According to PBEsol, CuAlSTe (010) in #9 (7.9-Å-thick slab) has a calculated smallest direct gap of 1.416 eV.
At the HSE06 level, LiSnBr$_{3}$ (010) in #11 (6.5-Å-thick slab) shows a calculated smallest direct gap of 3.131 eV.
At the HSE06 level, a two-dimensional (2D) nanosheet of Bi$_{2}$SbGaTe$_{6}$ in #6 (1L nanosheet) shows a calculated smallest direct gap of 1.004 eV.
According to rVV10, a two-dimensional (2D) nanosheet of HfPt$_{4}$S$_{4}$Se$_{6}$ in #8 (number of layers: 2) has a calculated smallest direct gap of 0.565 eV.
According to HSEsol, SrAuP in P213 has a calculated smallest direct gap of 1.449 eV.
According to HISS, Cs$_{2}$TeI$_{4}$ (101) in #139 (19.3-Å-thick slab) has a calculated smallest direct gap of 2.891 eV.
According to TASK, strontium metatantalate in #162 has a calculated smallest direct gap of 5.685 eV. As measured, SrTa2O6 (orthorhombic, Pnma) has a band gap of 4.4 eV.
According to HISS, a two-dimensional (2D) nanosheet of molybdenum ditelluride in #187 (number of layers: 4) has a calculated smallest direct gap of 1.451 eV. In the lab, bulk MoTe2 (P63/mmc) shows a smallest direct gap of 1.06 eV (spectroscopic ellipsometry).
At the r2SCAN level, the (010) surface of CsPbAs in R3m (15.3 Å film) shows a calculated smallest direct gap of 0.787 eV.
At the LDA level, the (010) surface of α-RuP4 in P21/c (11.6 Å film) shows a calculated smallest direct gap of 0.283 eV. Experimentally, bulk RuP4 (r, CdP4 type, P21/c) has a band gap of 0.38 eV (powder, 300 to 500 K, thermal gap, twice the resistivity activation energy, resistivity vs temperature).
According to HSE06, LaOH (11-20) in #166 (6.0-Å-thick slab) has a calculated smallest direct gap of 3.561 eV.
At the r2SCAN+rVV10 level, BaYNO in #29 shows a calculated smallest direct gap of 2.156 eV.
At the HISS level, ordered Cs$_{0.5}$Li$_{0.5}$Cl (001) in #129 (9.4-Å-thick slab) shows a calculated smallest direct gap of 6.789 eV.
According to HISS, K$_{2}$CuNbSe$_{4}$ in #70 has a calculated smallest direct gap of 3.006 eV.
According to HSE06, NaSO$_{4}$ (001) in #2 (5.8-Å-thick slab) has a calculated smallest direct gap of 6.788 eV.
At the HSE06 level, ordered Hg$_{0.2}$Zn$_{0.8}$Te in #44 shows a calculated smallest direct gap of 1.525 eV.
According to N12-SX, rubidium hexafluorohafnate (11-20) in #164 (6.1-Å-thick slab) has a calculated smallest direct gap of 7.976 eV.
According to HISS, KInSbH (11-20) in #160 (9.1-Å-thick slab) has a calculated smallest direct gap of 1.925 eV.
At the HISS level, a (010) thin film of MgCdZnTe$_{3}$ (about 9 Å thick, orientation given in the ordered crystal's axes, with sulfur in place of the outermost tellurium) shows a calculated smallest direct gap of 2.683 eV.
At the r2SCAN+D3(BJ) level, Sc$_{6}$AlN$_{7}$ (100) in #12 (9.8-Å-thick slab) shows a calculated smallest direct gap of 1.380 eV.
At the HSE06 level, the (010) surface of Na2PtS2 in Immm (16.5 Å film) shows a calculated smallest direct gap of 1.658 eV.
According to r2SCAN+rVV10, α-cristobalite silica has a calculated smallest direct gap of 6.095 eV. In the lab, SiO2 (P42/mnm) shows an optical gap of 8.75 eV (single crystal, 290 K, optical absorption threshold).
According to r2SCAN+D4, ordered CdS$_{0.6}$Se$_{0.4}$ (010) in #44 (10.5-Å-thick slab) has a calculated smallest direct gap of 1.817 eV.
According to SG4, a sheet of Sb2STe2 in P2/m (2 layers) has a calculated smallest direct gap of 0.334 eV.